{"compound": "Sn7Si5", "space_group": "P3m1", "method": "PET-OMAD-S (machine-learned potential)", "volume [Å³ per atom]": 28}
{"compound": "GaB7N4P4", "space_group": "Pmm2", "method": "PBE+D3(BJ)", "volume [Å³ per atom]": 12}
{"compound": "silica", "space_group": "P6₂22, #180", "system": "(11-20)-plane biaxial strain: -1.5%", "method": "DFT (PBE)", "volume [Å³ per atom]": 14, "experiment": "unstrained SiO2 (P6222): volume 13.23 Å³/atom (diffraction)"}
{"compound": "Pt", "space_group": "Fm-3m", "method": "vdW-DF2", "volume [Å³ per atom]": 17, "experiment": "volume 15.08 Å³/atom (diffraction)"}
{"compound": "GaB₂N₂P", "space_group": "P3m1, #156", "method": "DFT (PBEsol)", "volume [Å³ per atom]": 10}
{"compound": "tetragonal lead titanate", "space_group": "P4mm, #99", "method": "DFT (PBE)", "volume [Å³ per atom]": 14, "experiment": "volume 12.66 Å³/atom (90 K, diffraction)"}
{"compound": "24R-silicon carbide", "system": "(0001)-plane biaxial strain: +0.5%", "method": "DFT (PBEsol)", "volume [Å³ per atom]": 10, "experiment": "unstrained SiC (24-layer polytype, R3m): volume 10.37 Å³/atom (diffraction)"}
{"compound": "TiGeO₄", "space_group": "Cmmm, #65", "system": "(010)-plane biaxial strain: -0.5%", "method": "PET-OMAD-S (machine-learned potential)", "volume [Å³ per atom]": 10}
{"compound": "YV2SbO6", "space_group": "R3", "method": "PBE+U", "volume [Å³ per atom]": 13}
{"compound": "WTiMo2Te8", "space_group": "Pm", "system": "+4.5% biaxial strain in the (010) plane", "method": "PBE+D3(BJ)", "volume [Å³ per atom]": 26}
{"compound": "GeScBiTe₄", "space_group": "I-4m2, #119", "system": "+1% uniaxial strain parallel to [001]", "method": "DFT (r2SCAN)", "volume [Å³ per atom]": 32}
{"compound": "Mo₅B₂Si T2 phase", "method": "PET-OMAD-S (machine-learned potential)", "volume [Å³ per atom]": 12, "experiment": "volume 12.46 Å³/atom (diffraction)"}